Calculations on aluminium telluride (No. 44) with DFT-HSE06 yield a volume per atom of 32.5 Å3/atom. Calculations on In2SnS (No. 1) with SevenNet-0 (machine-learned potential) yield a volume per atom of 32.9 Å3/atom. Calculations on Fe7Cu (No. 225) with EAM (force field) yield a volume per atom of 11.9 Å3/atom. With DFT-r2SCAN, we obtain for La4AuAg2Ga (No. 166) a volume per atom of 27.2 Å3/atom. Calculations on SnGe2Si2 (Imm2) with SevenNet-0 (machine-learned potential) yield a volume per atom of 24.3 Å3/atom. With DFT-PBEsol, we obtain for BaEuCu2Se2F2 (No. 99) (under biaxial strain of -2% in the (001) plane) a volume per atom of 17.9 Å3/atom. With MACE-MPA-0 (machine-learned potential), we obtain for CoVAl (No. 107) a volume per atom of 12.4 Å3/atom. With PET-OMat-S (machine-learned potential), we obtain for CsLaS2 (No. 166) a volume per atom of 33.1 Å3/atom. Calculations on C8H6Cl2N2 (Pca21) with rVV10 yield a volume per atom of 11.0 Å3/atom. Experiment gives it a volume of 11.31 Å³/atom (293 K, diffraction). Calculations on Pt3Ni4Cu (No. 139) (under 15 GPa) with DFT-r2SCAN (remark: doubtful) yield a volume per atom of 11.9 Å3/atom. Calculations on ordered Mg0.8Zn0.2Se (No. 160) with vdW-DF2 yield a volume per atom of 28.0 Å3/atom. With DFT-PBEsol, we obtain for VFe2Pt2 (No. 12) (uniaxial strain ε = -2% along [010]) (remark: doubtful) a volume per atom of 13.1 Å3/atom.